{"formula": "AgTiO2F", "sg": "I4/mcm", "xc": "the Bethe-Salpeter equation (on r²SCAN's bands)", "binding energy of the lowest singlet exciton by the Bethe-Salpeter equation [eV]": 0.208, "height of the first bright exciton above the lowest singlet [meV]": 0.000, "total oscillator strength of the first bright exciton [per nm³]": 0.87, "best-polarised oscillator strength of the first bright exciton [per nm³]": 1.3, "height of the lowest singlet exciton above the lowest triplet [meV]": 6.7}
{"formula": "Li2HF", "sg": "R-3m", "xc": "r²SCAN", "formation energy [eV per atom]": -1.80}
{"formula": "Pd3Ga intermetallic", "sg": "I4/mcm", "xc": "r²SCAN", "volume [Å³ per atom]": 14.7}
{"formula": "indium telluride (InTe)", "sg": "R3m", "experimental value": "InTe (I4/mcm): band gap 0.22 eV (polycrystal, optical absorption)", "xc": "HSE06", "calculated band gap [eV]": 1.02}
{"formula": "Ge7Si", "sg": "P-43m", "xc": "r²SCAN+rVV10", "volume [Å³ per atom]": 22.2}
{"formula": "Ca2PdH5", "sg": "Immm", "xc": "r²SCAN+rVV10", "formation energy [eV per atom]": -0.62}
{"formula": "calcium cobalt carbide (CaCoC)", "sg": "P4_2/mmc", "xc": "r²SCAN", "volume [Å³ per atom]": 16.3}
{"formula": "CsSn2O3F3", "sg": "F-43m", "xc": "HSE06", "calculated band gap [eV]": 3.91}
{"formula": "Mg3ScO3N", "sg": "P4/mmm", "xc": "HSE06", "net magnetic moment [μB per atom]": 0.00}
{"formula": "scandium zirconium nitride (ScZrN2)", "sg": "I4_1/amd", "xc": "phonons alone in r²SCAN, at 300 K", "mean free path of electrons at 300 K in r2SCAN [nm]": 9.1}
{"formula": "Ti3WRe intermetallic", "sg": "R3m", "xc": "r²SCAN", "formation energy [eV per atom]": -0.21}
{"formula": "Be3TaBO7", "sg": "R3m", "xc": "r²SCAN", "volume [Å³ per atom]": 9.1}
{"formula": "sodium lithium aluminum fluoride (Na3Li3Al2F12)", "sg": "Ia-3d", "xc": "r²SCAN", "formation energy [eV per atom]": -3.45}
{"formula": "niobium beryllium boride (Nb3Be2B2)", "sg": "Immm", "xc": "linear response in PBEsol", "electron-phonon coupling λ": 0.29}
{"formula": "tantalum sulfide (TaS)", "sg": "P-6m2", "xc": "isotropic Eliashberg theory in PBEsol", "superconducting temperature by isotropic Eliashberg theory [K]": 7.2}
{"formula": "tungsten selenide (WSe4)", "sg": "Cm", "xc": "r²SCAN+D4", "formation energy [eV per atom]": -0.32}